brannerite-type V2ZnO6, uniaxial strain ∥ [001]: +2% by DFT (PBEsol) => calculated smallest direct gap 2.328 eV; vs experiment: unstrained V2ZnO6 (C2/m): smallest direct gap = 2.6 eV (powder, diffuse reflectance)
Sr2SiGeH12 (R-3m) by PBEsol+D3 => calculated smallest direct gap 2.095 eV
B4N2PAs (P3m1) by HSE06 hybrid DFT (remark: doubtful) => calculated smallest direct gap 0.628 eV
SiC2N4 (Pn-3m), under biaxial strain of +3% in the (001) plane, other dimensions fixed by DSH (remark: doubtful: the step to a band edge, which was taken from another method's bands, may not hold here) => calculated smallest direct gap 7.477 eV
CdLiI3 (C2/m), uniaxial strain ∥ [100]: +0.8% by r2SCAN+D3(BJ) => calculated smallest direct gap 3.051 eV
C16H4Cl4N4 (P-1), pressure: 1.5 GPa by DFT-LDA => calculated smallest direct gap 1.508 eV
MgCdZn2O4 (Pm), +1% biaxial strain in the (010) plane by HSE06@PBE => calculated smallest direct gap 2.367 eV
Al2InGaN4 (C2/m) by HSE06 hybrid DFT => calculated smallest direct gap 3.473 eV
HgLi2SiS2Se2 (Fmm2) by B1WC => calculated smallest direct gap 2.599 eV
Cu2SrGeS4 (P3_221) by HSEsol => calculated smallest direct gap 2.500 eV
LuAgTeSe (P2/m) by r2SCAN meta-GGA => calculated smallest direct gap 1.113 eV
V4CrTe4 (I4/m) by r2SCAN meta-GGA => calculated smallest direct gap 0.480 eV
SnH2F2 (C2/c), pressure: 4 GPa by HSE06+D3 => calculated smallest direct gap 6.948 eV, hole mass (harmonic mean over directions) 0.758 m_e
SnPb3MgS5 (R3m) by DFT (PBEsol) (remark: doubtful: the gap is so narrow that the bands may be crossed or inverted) => calculated smallest direct gap 0.368 eV
β-Ga2Se3 (Cc), uniaxial strain ∥ [001]: -2% by HSEsol => calculated smallest direct gap 2.000 eV; vs experiment: unstrained Ga2Se3 (β, Cc): band gap = 1.98 eV (300 K, electrical)
2H-WTe2 (P63/mmc), +1.5% uniaxial strain along [11-20], other dimensions held by rev-vdW-DF2 => calculated smallest direct gap 0.932 eV
TaBiO4 (P2/c) by DFT (PBEsol) => calculated smallest direct gap 2.747 eV; vs experiment: TaBiO4 (P-1): band gap = 3.06 eV (powder, UV-vis diffuse reflectance)
HgInLaTe3 (Cmcm) by BEEF-vdW => calculated smallest direct gap 1.068 eV
C2HCl5 (Pnma) by DFT-LDA => calculated smallest direct gap 4.690 eV
MgSr4S5 (I4/mmm) by r2SCAN meta-GGA => calculated smallest direct gap 2.714 eV
Ag2CdSiS2Se2 (C2) by r2SCANh => calculated smallest direct gap 1.821 eV, median energy of the optical transitions 6.210 eV
PbSn3O8 (Pm), +2% (001) biaxial strain by CAM-B3LYP => calculated smallest direct gap 4.746 eV, median energy of the optical transitions 12.34 eV
SiSn (I-4), -1.6% (001) biaxial strain by M05-2X => calculated smallest direct gap 3.131 eV
BeCN2 (I-42d) by HSE06 hybrid DFT => calculated smallest direct gap 5.919 eV, hole mass (harmonic mean over directions) 1.682 m_e